First-principles data

Within PBE, monoclinic Mg6Sb3As (Cm, no. 8) (remark: doubtful: the cell and its end members may not have kept one structure) is found to have an energy relative to the composition-weighted average of Mg3Sb2 and Mg3As2 in their P-3m1 forms of 14.38 meV/atom.
Within PBEsol, a (11-20) slab of trigonal CdSiNSb (P3m1, no. 156) (9.8 Å film) is found to have a CBM depth below vacuum of 4.09 eV.
Within PBEsol, neutral antisite Al on the As sublattice (next to 4 In) in monoclinic In2GaAl2As5 (Cm, no. 8) (30-atom cell) is found to have an average displacement of first-nearest-neighbor atoms away from the defect site of 0.004 angstrom and a largest host-atom relaxation distance of 0.166 angstrom.
Within PBEsol, a (10-10) slab of wurtzite ZnO (P6_3mc, no. 186) (11.2 Å film) is found to have a mean distance to the closest neighbouring atom of 1.917 angstrom, an extent of the slab's atomic coordinates along the surface normal of 9.350 angstrom and a shortest interatomic distance of 1.843 angstrom.
In substituting for Tl in hexagonal Sr2TlAsI2 (P-6m2, no. 187) (under +0.75% of biaxial strain in the (0001) plane (on the ordered crystal's own axes), 1 in 4) was studied in HSE06, where its computed largest spacing between adjacent energy levels near the Fermi level equals 0.739 eV and its computed energy separation between the highest filled and lowest empty states equals 0.739 eV.
A (010) slab of monoclinic SnPbSTe (Cm, no. 8) (4.4 Å film) was studied in WC (remark: doubtful: it includes the strain energy of another functional's geometry), where its E_surf equals 0.23 J/m2.
trigonal TiVS4 (P-3m1, no. 164) (under -2.4% of biaxial strain in the (0001) plane) was studied in r²SCAN+rVV10, where its electronic DOS in a window of about ±0.4 eV centered on the Fermi energy equals 0.422 states/eV per atom.
Within PBE, a (10-10) film of ZrN (about 8 Å thick) is found to have a workfunction of 3.42 eV.
Within PW91, hexagonal NbGe2 (P6_222, no. 180) is found to have an electronic DOS in a window of about ±0.4 eV centered on the Fermi energy of 0.366 states/eV per atom.
Within PBE, a (0001) slab of rhombohedral Y2O3 (R-3c, no. 167) (5.0 Å film) is found to have an IP of 3.36 eV.
Cd2SSe (R3m) was studied in HSE06@PBE, where its computed direct gap E_g,dir equals 1.530 eV.
A (11-20) slab of hexagonal HfNbC2 (P-6m2, no. 187) (9.6 Å film) was studied in PBEsol (remark: doubtful: it includes the strain energy of another functional's geometry), where its E_surf equals 3.65 J/m2.
rhombohedral Si5CGe4 (R3m, no. 160) was studied in LDA (remark: doubtful: it includes the strain energy of another functional's geometry), where its heat of formation equals 0.25 eV/atom.
Within PBEsol, N substituting for O (site 4 of 4) in monoclinic Y2TaNbO8 (C2, no. 5) (1 in 16) is found to have a ΔE_sub of 5.45 eV.
The (110) surface of rock-salt CaSe (Fm-3m) (10.5 Å film) was studied in LDA, where its CBM depth below vacuum equals 2.93 eV. As measured, CaSe (Fm-3m) has an electron affinity of 2.32 eV (temperature dependence of conductivity and thermionic emission).
Br substituting for Te (next to 3 Bi) in rhombohedral GeBi2Te4 (R3m, no. 160) (1 in 16) was studied in rVV10, where its cell length a equals 4.427 angstrom, its lattice constant c equals 42.33 angstrom, its average distance from the impurity site to the 3 nearest atoms equals 3.103 angstrom and its ΔV/V (per-atom volumes) equals 0.308 %.
Within LDA, a (11-20) slab of trigonal Ga3AlAs4 (P3m1, no. 156) (10.0 Å film) is found to have a CBM depth below vacuum of 4.01 eV.
Within PBE+D3(BJ), trigonal Ga4TeSSe2 (P3m1, no. 156) is found to have a cell length a of 3.817 angstrom and a lattice constant c of 15.85 angstrom.
Within PBEsol, tetragonal SnSi2 (I4/mmm, no. 139) is found to have a cell length a of 3.314 angstrom and a lattice constant c of 10.24 angstrom.
Within PBEsol, In substituting for Sn in a sheet of HfSnSe4 (25% In) is found to have an electronic DOS in a window of about ±0.4 eV centered on the Fermi energy of 0.318 states/eV per atom.
orthorhombic Zn3CdS2Se2 (Fmm2, no. 42) was studied in PBE, where its Zn–neighbour distance averaged over the 4 closest atoms equals 2.429 angstrom.
Within LDA, Sb substituting for Mo (site 1 of 4) in Mo4SSe7 (P3m1) (8.33% Sb) is found to have a computed energy separation between the highest filled and lowest empty states of 0.000 eV.
Within HSEsol, a (11-20) slab of trigonal Ga3PAsSb (P3m1, no. 156) (8.1 Å film) is found to have a CBM depth below vacuum of 3.91 eV.
Within LDA, a sheet of PbC2O4 (P-1) (2 layers) is found to have a computed E_gap of 2.73 eV.